DFT results

MnCrI<sub>5</sub> (space group C2/m) by r2SCAN+U => atomic volume 36.9 Å3/atom
NaLu<sub>2</sub>NbO<sub>6</sub> (space group Pc) by hybrid DFT (HSE06) => atomic volume 12.5 Å3/atom
antifluorite Be2B (space group Fm-3m) by DFT (r2SCAN) => atomic volume 8.0 Å3/atom [lab value: volume 8.49 Å³/atom (diffraction)]
NaRuO2 (space group P-1), no spin by r2SCAN+rVV10 => atomic volume 10.5 Å3/atom [lab value: NaRuO2 (R-3m): volume 10.84 Å³/atom (diffraction)]
CrF<sub>2</sub> (space group C2/m) by DFT-PBE => atomic volume 16.5 Å3/atom [lab value: CrF2 (P21/c): volume 12.96 Å³/atom (diffraction)]
CsCl-type TiOs by DFT-PBE => atomic volume 14.8 Å3/atom [lab value: volume 14.61 Å³/atom (diffraction)]
Co2O3 (space group C2/m) by DFT (r2SCAN) => atomic volume 9.6 Å3/atom
CsCd<sub>4</sub>S<sub>4</sub>Br (space group P3m1) by DFT (r2SCAN) => atomic volume 28.4 Å3/atom
KAl2S2I3 (space group P-1) by DFT-PBE => atomic volume 49.1 Å3/atom
Mg4Ni2SiO8 (space group I4/mmm) by r2SCAN+U => atomic volume 9.5 Å3/atom
Zr<sub>2</sub>Pt<sub>2</sub>Sn (space group P4<sub>2</sub>/mnm) by DFT (r2SCAN) => atomic volume 19.4 Å3/atom
SnGeS<sub>3</sub> (space group P2<sub>1</sub>/c) by r2SCAN+rVV10 => atomic volume 24.5 Å3/atom [lab value: volume 24.47 Å³/atom (diffraction)]
MgWO4 (space group F-43m) by DFT-PBE => atomic volume 26.8 Å3/atom [lab value: MgWO4 (P2/c): volume 11.00 Å³/atom (diffraction)]
LiBaCuS<sub>2</sub> (space group I-4m2) by DFT (r2SCAN) => atomic volume 19.5 Å3/atom
Zr<sub>3</sub>Al (space group Pm-3n) by DFT-PBE => atomic volume 21.3 Å3/atom [lab value: Zr3Al (Pm-3m): volume 21.18 Å³/atom (diffraction)]
Rh2As3 (space group Pbcn) by DFT-PBE => atomic volume 17.8 Å3/atom
Sb<sub>2</sub>S<sub>3</sub> (space group I-43d) by DFT (r2SCAN) => atomic volume 31.4 Å3/atom [lab value: Sb2S3 (Pnma): volume 24.37 Å³/atom (diffraction)]
MgCdB<sub>2</sub>O<sub>5</sub> (space group Pc) by DFT (r2SCAN) => atomic volume 10.3 Å3/atom
LiNbO2 (space group Cm), no spin by DFT (r2SCAN) => atomic volume 9.8 Å3/atom [lab value: LiNbO2 (P63/mmc): volume 9.66 Å³/atom (diffraction)]
MgCrP2O7 (space group P2) by r2SCAN+U => atomic volume 13.4 Å3/atom
Cu<sub>2</sub>BeSiSe<sub>4</sub> (space group Pc) by DFT (r2SCAN) => atomic volume 19.7 Å3/atom
ordered MnSe<sub>0.5</sub>S<sub>0.5</sub> (space group I-42d) by hybrid DFT (HSE06) => atomic volume 23.9 Å3/atom
K<sub>3</sub>CoO<sub>4</sub> (space group C2/m) by r2SCAN+U => atomic volume 17.3 Å3/atom
KGeH<sub>3</sub> (space group Pnma) by DFT (r2SCAN) => atomic volume 16.6 Å3/atom